Computed values

At the PW91 level, L12 InAg3 (111) (d_slab = 9.8 Å) shows a density of states within about 0.2 eV of the Fermi level of 0.416 states/eV per atom.
At the DFT-r2SCAN level, monoclinic ZnSn2O3 (100) (space group C2/m) (d_slab = 4.4 Å) shows an electron affinity of 3.8 eV.
According to DFT-PBEsol, the (11-20) surface of Li2CuAlAs2 (space group R3m) (8.3 Å film) has an ionization energy of 3.9 eV.
According to MACE-MPA-0 (machine-learned potential), substitutional Mn on the Ti site in tetragonal NbTiZrN3 (space group I4mm) (on 1 of 5 sublattice sites) has a substitution energy of 2.9 eV.
At the GW (G0W0@PBE) level, monoclinic Si2GeO6 (space group C2) shows a calculated band gap of 7.8 eV.
At the DFT-PBE level, the (100) surface of C11b NbSi2 (space group I4/mmm) (8.2 Å film) shows a mean distance to the nearest neighbour of 2.593 Å, a distance between the film's outermost nuclei of 6.367 Å and a shortest distance between two atoms of 2.525 Å.
According to PET-OMat-S (machine-learned potential), a neutral Zr vacancy defect (site 2 of 3) in tetragonal Zr4CN3 (space group P4/mmm) (referenced to the elemental phases, 32 atoms per supercell, biaxial ε∥ = +2.4% in (001)) has a defect formation energy of 4.4 eV.
At the DFT-r2SCAN level, rhombohedral AlGa4N3P2 (11-20) (space group R3m) (d_slab = 5.1 Å) shows an electron affinity of 4.2 eV.
According to DFT-PBEsol, rhombohedral SnCdAs2 (space group R-3m) has a volume of 22 Å³/atom.
At the revPBE level, As substituting for N (next to 4 Al) in GaAl2N3 (space group P3m1) (1 in 12) shows a calculated widest gap near the Fermi level of 0.662 eV and a calculated gap between filled and empty levels of 0.662 eV. When GaAl2N3 (alloy, P63mc) is measured, the band gap is 4.87 eV (film, optical transmittance and reflectance).
At the MACE-MPA-0 (machine-learned potential) level, the (100) surface of Sr2HfTiO6 (space group I4/m) (11.2 Å film) shows a surface energy of 1.0 J/m2.
At the HSEsol level, rhombohedral Pb5S3SeTe (11-20) (space group R3m) (d_slab = 6.4 Å) shows an electron affinity of 3.8 eV.
According to DFT-PBE, Ba2ZnCdO2Se2 (space group Pm) has a volume of 24 Å³/atom.
According to DFT-PBE, monoclinic AuCoC2Se2 (space group Pc) has a lattice constant a of 5.424 Å, a lattice constant b of 5.625 Å, a lattice constant c of 5.414 Å, a density of 8.805 g/cm³, a mean distance to the nearest neighbour of 1.997 Å and a β of the conventional cell of 90.99 °.
According to revPBE, orthorhombic PbCsBr3 (010) (space group Pnma) (d_slab = 4.5 Å) has a calculated smallest direct gap of 3.275 eV.
According to PET-OMat-S (machine-learned potential), substitutional Pb on the Sc site in tetragonal ScPO4 (space group I-4) (on 1 of 4 sublattice sites) has a substitution energy of 7.4 eV.
At the DFT-r2SCAN level, monoclinic Zn5HgTe6 (space group Cm) shows a lattice constant a of 7.575 Å, a lattice constant b of 13.12 Å, a lattice constant c of 7.577 Å, a density of 6.046 g/cm³, a mean distance to the nearest neighbour of 2.657 Å and a β of the conventional cell of 109.4 °.
According to PBE+D3(BJ), S substituting for N (site 2 of 2) in β-Si3N4 (space group P63/m) (1 in 24) has a calculated widest gap near the Fermi level of 3.584 eV and a calculated gap between filled and empty levels of 0.000 eV. Measurements on undoped Si3N4 (amorphous) find a band gap of 5.0 eV (stoichiometric).
At the DFT-PBEsol level, neutral H at an interstitial site in cubic AlNaCs2Cl6 (space group Fm-3m) (calculated in a cell of 30 atoms) shows a largest shift of a host atom of 0.705 Å.
At the RPBE level, Pb substituting for In in InGa2AlO6 (space group R3) (1 in 4) shows a net spin moment of the cell of 0.926 μB and a largest spin moment on one atom of 0.223 μB.
At the PBE0@PBE level, the (001) surface of YNbO4 (space group P2/c) (10.5 Å film) shows an electron affinity of 2.5 eV.
According to rev-vdW-DF2, trigonal Ge2SbAlS5 (space group P3m1) has a lattice constant a of 3.738 Å, a lattice constant c of 15.24 Å, a density of 4.089 g/cm³, a mean distance to the nearest neighbour of 2.585 Å and a mean spacing of the layers of 15.24 Å.
At the DFT (LDA) level, trigonal AlGaN2 (11-20) (space group P3m1) (d_slab = 9.4 Å) (remark: doubtful: it includes the strain energy of another functional's geometry) shows a surface energy of 2.3 J/m2.
According to DFT-PBEsol, monoclinic Al4Ni3 (space group C2/m) has a volume of 14 Å³/atom.
According to DFT-PBE, tetragonal SnRuSrBaO6 (space group I-4) has an energy of formation of -1.9 eV/atom.
According to DFT (LDA), HfZrPdPtSi2 (space group Pmc21) (remark: doubtful: it includes the strain energy of another functional's geometry) has an energy of formation of -1.1 eV/atom.
According to DFT-PBE, orthorhombic Pt2Mo (001) (space group Immm) (d_slab = 8.4 Å) has a density of states within about 0.2 eV of the Fermi level of 0.944 states/eV per atom.
According to MACE-MPA-0 (machine-learned potential), a neutral Ti vacancy defect in trigonal PtTiHfSe6 (space group P3m1) (36-atom supercell, elemental reference states) (remark: doubtful: it includes the strain energy of another functional's geometry) has a defect formation energy of 4.7 eV.
According to DFT-PBE, Li3PS4 (space group I-42m) has an energy of formation of -0.9 eV/atom.
At the PET-OMAD-S (machine-learned potential) level, substitutional Si on the In site in cubic InMo6As (space group Pm-3) (on 1 of 4 sublattice sites) shows a substitution energy of -2.1 eV.
According to PBE+D3(BJ), substitutional Cl on the S site (next to 3 W) in hexagonal WMoS4 (space group P-6m2) (on 1 of 16 sublattice sites) (remark: doubtful) has a net spin moment of the cell of 0.132 μB and a largest spin moment on one atom of 0.029 μB.
At the r2SCAN+D3(BJ) level, a 2D sheet of trigonal SiH (space group P-3m1) (3 ML) shows a height between the outermost atoms of 13.71 Å and a mean spacing of the layers of 5.003 Å.